Computed values

1. cesium hydride CsH [P63/mmc, hexagonal]: AM05 low-frequency dielectric constant 8.6
2. Cs5AuO2Te [P4/mmm]: PBEsol (remark: doubtful) low-frequency dielectric constant 10.9
3. cesium lanthanum molybdenum oxide CsLaMo2O8 [P-3m1, trigonal]: PBEsol low-frequency dielectric constant 8.4
4. MgF2 [Fd-3m]: PBEsol low-frequency dielectric constant 2.5 [expt.: MgF2 (P42/mnm): static permittivity 5.5]
5. KB2NbO6 [R-3, rhombohedral]: r²SCAN+D3(BJ)-ATM low-frequency dielectric constant 11.4
6. LiScPb2O6 [R3], +0.8% uniaxial strain along [11-20]: PBEsol (remark: doubtful) low-frequency dielectric constant 18.9
7. Ti4Pt4In2BiSb [I-4, tetragonal]: PBEsol (remark: doubtful) low-frequency dielectric constant 27.6
8. BaPtSO6 [P312]: r2SCAN low-frequency dielectric constant 10.3
9. zinc titanium nitride ZnTiN2 [I-42d, tetragonal], strained +2.25% in shear between [001] and [100]: r2SCAN low-frequency dielectric constant 14.5
10. BaB2HfO6 [R-3, rhombohedral]: r2SCAN low-frequency dielectric constant 12.8
11. cesium potassium hydride CsK3H4 [I4/mmm, tetragonal], +0.8% biaxial strain parallel to (001): PBEsol low-frequency dielectric constant 12.9
12. BaAl2S2Se2 [Cccm, orthorhombic]: PBEsol low-frequency dielectric constant 8.6
13. Mg3ZnS2Se2 [R3m, rhombohedral]: r²SCAN+D3(BJ) low-frequency dielectric constant 7.2
14. barium zirconium oxide BaZrO3 [I4/mcm, tetragonal]: PBEsol low-frequency dielectric constant 55.7 [expt.: BaZrO3 (Pm-3m): static permittivity 43 (ceramic, at 1 MHz)]
15. barium aluminum oxide BaAl2O4 [C2, monoclinic]: PBEsol low-frequency dielectric constant 16.4
16. gold aluminum rhodium sulfide Au3Al2RhS6 [C2/m, monoclinic]: r2SCAN low-frequency dielectric constant 10.6
17. CsH2As [Amm2, orthorhombic]: r²SCAN+D3(BJ) low-frequency dielectric constant 8.3
18. potassium scandium oxide KScO2 [P63/mmc, hexagonal]: PBEsol low-frequency dielectric constant 16.5
19. calcium fluoride CaF2 [Fm-3m, cubic], under uniaxial strain of +2% in the [110] direction, other dimensions fixed: PBEsol low-frequency dielectric constant 8.6 [expt.: unstrained CaF2 (Fm-3m): static permittivity 6.47]
20. sodium strontium aluminum hydride NaSrAlH6 [F-43m, cubic]: r²SCAN+D4 low-frequency dielectric constant 10.7
21. hexagonal Y2O3 [P-3m1, trigonal], biaxially strained by +2.4% in the (0001) plane, cell otherwise fixed: PBEsol low-frequency dielectric constant 24.8 [expt.: Y2O3 (Ia-3): static permittivity 15 (gate dielectric)]
22. Ca2SiGeO6 [Pmc21, orthorhombic]: PBEsol low-frequency dielectric constant 15.8
23. Sr4SSe3 [Pmmm]: PBEsol low-frequency dielectric constant 11.7
24. wurtzite ZnTe [P63mc], -2.4% biaxial strain in the (10-10) plane: PBEsol (remark: doubtful) low-frequency dielectric constant 10.7 [expt.: unstrained ZnTe (phase not stated): static permittivity 10.1 (low frequency)]
25. Pb2O3 [P21/c], +1% uniaxial strain along [100]: PBEsol (remark: doubtful) low-frequency dielectric constant 30.3 [expt.: unstrained Pb2O3 (P21/c): static permittivity 15 (powder, 300 K, dielectric measurement)]
26. Fr2NbSeCl5 [I4mm]: PBEsol low-frequency dielectric constant 7.3
27. sodium gold chloride Na2AuCl [Fm-3m, cubic]: PBEsol low-frequency dielectric constant 19.8
28. calcium zinc oxide Ca2ZnO3 [P-3m1, trigonal]: r²SCAN+D4 low-frequency dielectric constant 21.2
29. sodium calcium chloride Na2CaCl4 [Cmmm, orthorhombic]: r2SCAN low-frequency dielectric constant 5.0
30. Li2AgBiBr6 [R3]: PBEsol low-frequency dielectric constant 14.0
31. KNa2CuO2 [I4/mmm]: PBEsol low-frequency dielectric constant 10.0
32. lithium yttrium rhodium antimonide LiYRhSb [F-43m, cubic]: PBEsol (remark: doubtful) low-frequency dielectric constant 28.9